First-principles data

Pt2Mo-type VNi₂, +3% uniaxial strain along [001]
functional: MEAM (force field)
V/N: 12 Å^3/atom
lab value: unstrained VNi2 (Immm): volume 11.57 Å³/atom (diffraction)

macedonite (lead titanate), +3% biaxial strain in the (110) plane
functional: LDA
V/N: 13 Å^3/atom
lab value: unstrained PbTiO3 (P4mm): volume 12.62 Å³/atom (298 K, diffraction)

CsCl-type RbI in Pm-3m
functional: LDA
V/N: 38 Å^3/atom
lab value: RbI (Fm-3m): volume 49.21 Å³/atom (diffraction)

Sc₂PbS₄ in R-3m
functional: rVV10
V/N: 26 Å^3/atom
lab value: Sc2PbS4 (Pnma): volume 21.40 Å³/atom (diffraction)

CaOBr in C2/m
functional: optB88-vdW
V/N: 22 Å^3/atom

LaLuAg₂O₂ in Imma
functional: MACE-MPA-0 (machine-learned potential)
V/N: 20 Å^3/atom

zinc-blende cobalt mononitride
functional: rSCAN
V/N: 9 Å^3/atom

GaAlIn₂PAs₃ in Pmm2
functional: LDA
V/N: 24 Å^3/atom

Zr₄ZnSnC₂ in P-6m2
functional: r²SCAN+D3(BJ)+SOC
V/N: 17 Å^3/atom

Ca2LaTaO6 in C2/m
functional: SevenNet-0 (machine-learned potential)
V/N: 15 Å^3/atom

Rb2AcYS4 in P2/m
functional: r²SCAN
V/N: 30 Å^3/atom

NiNbAl₂ in P4/mmm
functional: LDA
V/N: 14 Å^3/atom